Calculated properties

Formula & Functional & Remark & ω_max(Γ) [cm^-1] & observed \\
\hline
2H-carborundum & r2SCAN & without LO-TO splitting & 848 & SiC (3-layer polytype, F-43m): highest zone-centre phonon = 795 cm⁻¹ (Raman) \\